Calculated properties

In the lab, Bi2O2Se (I4/mmm) shows a formation enthalpy of -437.7 kJ/mol (298 K, temperature dependence of measured decomposition pressure). According to LDA, Bi2O2Se (bismuth oxyselenide) (I4/mmm) has an energy of formation of -1.17 eV/atom.